Simulation summary

compound	space group	system	method	remark	computed band gap [eV]	lab value
Mg4O7Zn3	No. 160	-	mBJ	-	4.01	-
ordered SnS0.2Se1.8	No. 156	-	PBEsol	-	0.33	-
BSn2Zr6	No. 189	-	WC+SOC	-	0.00	-
Ag2BaSe4Ti	No. 23	-2% biaxial strain in the (001) plane	PBEsol	-	0.00	-
AuSbTe2O8	P2	on the lattice of AuSbW2O8	HSE06@PBE	doubtful: the step to a band edge, which was taken from another method's bands, may not hold here	0.91	-
AuGe2O5Sb	No. 156	-	LDA	-	0.00	-
cuprite cuprous oxide	-	at 4 GPa	r2SCAN	-	0.84	Cu2O (cuprite, Pn-3m) at ambient pressure: band gap = 2.17 eV
ordered SnS1.75Te0.25	No. 160	+1% biaxial strain in the (0001) plane	LDA	doubtful: the gap is so narrow that the bands may be crossed or inverted	0.14	-
ordered Mg0.5Zn0.5O	No. 166	+2% uniaxial strain along [0001], other dimensions held	HSEsol	-	3.83	Mg0.5Zn0.5O (alloy): band gap = 4.5 eV (film, metastable solid solution)
MoSe4Ta	-	atomically thin sheet	rev-vdW-DF2	-	0.00	-
stishovite (silica)	No. 136	-	PBEsol	-	5.32	optical gap = 8.75 eV (single crystal, 290 K, optical absorption threshold)
AlN (aluminum nitride)	No. 225	-	HSE06	-	5.73	AlN (phase not stated): band gap = 6.28 eV (5 K, direct, optical absorption)
H	I4/mmm	+2.4% uniaxial strain along [001], other dimensions held	rev-vdW-DF2	-	8.81	unstrained H2 (solid, P63/mmc): band gap = 15.0 eV (solid molecular hydrogen)
OS3Zn4	No. 8	+2.4% biaxial strain in the (010) plane, other dimensions held	HSE06@PBE	-	1.68	-
Ag2O2Pd	No. 71	at 8 GPa	RPBE	doubtful: the gap is so narrow that the bands may be crossed or inverted	0.05	-
rutile SnO2	P42/mnm	+2% biaxial strain in the (001) plane	PBE	-	0.50	SnO2 (P42/mnm): band gap = 3.6 eV (n-type)